{"formula": "tetragonal FeZn", "sg": "P4/mmm", "case": "(110)-oriented surface, 8.9 Å film", "xc": "hybrid DFT (HSE06)", "theoretical bandgap [eV]": 0.00}
{"formula": "hexagonal Mg₃Y₃Cu₂Ga", "sg": "P-62m", "xc": "DFT-PBEsol", "theoretical bandgap [eV]": 0.00}
{"formula": "o-LuFeO₃", "case": "(001)-oriented surface, 10.1 Å film", "experiment": "LuFeO3 (Pnma): optical gap 2.06 eV (taking the gap as direct, at an unstated temperature, from a Tauc plot of absorbance, on a powder)", "xc": "hybrid DFT (HSE06)", "theoretical bandgap [eV]": 2.37}
{"formula": "tetragonal Ca₄Ir", "sg": "I4₁/amd", "case": "(001)-oriented surface, 4.0 Å film", "xc": "r²SCAN+SOC", "theoretical bandgap [eV]": 0.00}
{"formula": "D019 MoIr₃", "case": "(0001)-oriented surface, 8.7 Å film", "xc": "DFT (r2SCAN)", "theoretical bandgap [eV]": 0.00}
{"formula": "monoclinic In₂AlGaO₆", "sg": "Cm", "xc": "HSE06+D3(BJ)", "theoretical bandgap [eV]": 3.63}
{"formula": "orthorhombic PtPd₂Cu", "sg": "Cmcm", "case": "(001)-oriented surface, 7.6 Å film", "xc": "HSE12s", "theoretical bandgap [eV]": 0.00}
{"formula": "LiCuAl2Se4", "sg": "I-42m", "xc": "r²SCANh", "theoretical bandgap [eV]": 2.56}